Within r²SCAN, CdGa2O4 (Ama2) is found to have a calculated largest eigenvalue gap in the neighborhood of the Fermi level of 1.650 eV and a calculated energy of the lowest unoccupied state relative to the highest occupied state of 1.650 eV. When CdGa2O4 (Fd-3m) is measured, the band gap is 3.5 eV (powder, diffuse reflectance).
A neutral Ba-on-Hg antisite in BaSrHgSn (F-43m) (32-atom cell) was studied in r²SCANh (remark: doubtful: the run may have ended in a false, metastable or unconverged electronic or spin state), where its calculated largest eigenvalue gap in the neighborhood of the Fermi level equals 0.488 eV, its calculated energy of the lowest unoccupied state relative to the highest occupied state equals 0.488 eV, its net spin magnetisation per cell equals 2 μB and its highest spin moment of any atom equals 0.093 μB.
A neutral O interstitial in Mg3Zn4O7 (C2) (28-atom cell) was studied in HSE06, where its calculated largest eigenvalue gap in the neighborhood of the Fermi level equals 3.649 eV and its calculated energy of the lowest unoccupied state relative to the highest occupied state equals 3.649 eV.
ordered Sn0.1Ge0.3Si0.6 (Cm, no. 8) was studied in M06-2X (remark: doubtful: the k-points may have missed a band edge, or a crossing of bands), where its calculated largest eigenvalue gap in the neighborhood of the Fermi level equals 2.671 eV and its calculated energy of the lowest unoccupied state relative to the highest occupied state equals 2.671 eV.
Within HSE06, InAl7PAs7 (Cm, no. 8) is found to have a calculated largest eigenvalue gap in the neighborhood of the Fermi level of 2.042 eV and a calculated energy of the lowest unoccupied state relative to the highest occupied state of 2.042 eV.
stannite-type copper cadmium tin selenide was studied in WC, where its calculated largest eigenvalue gap in the neighborhood of the Fermi level equals 0.410 eV and its calculated energy of the lowest unoccupied state relative to the highest occupied state equals 0.000 eV. In experiments on it, the band gap is 0.89 eV (tetragonal).
Ge_{Al} (site 2 of 4) in InGa3Al4P8 (R3m, no. 160) (1 out of 12) was studied in HSE06 (remark: doubtful: the k-mesh, or the interpolation on it, may be too coarse), where its calculated largest eigenvalue gap in the neighborhood of the Fermi level equals 1.125 eV, its net spin magnetisation per cell equals 1 μB and its highest spin moment of any atom equals 0.119 μB.
Within HSE06, RbTlC2O6 (R-3, no. 148) is found to have a calculated largest eigenvalue gap in the neighborhood of the Fermi level of 3.450 eV and a calculated energy of the lowest unoccupied state relative to the highest occupied state of 3.450 eV.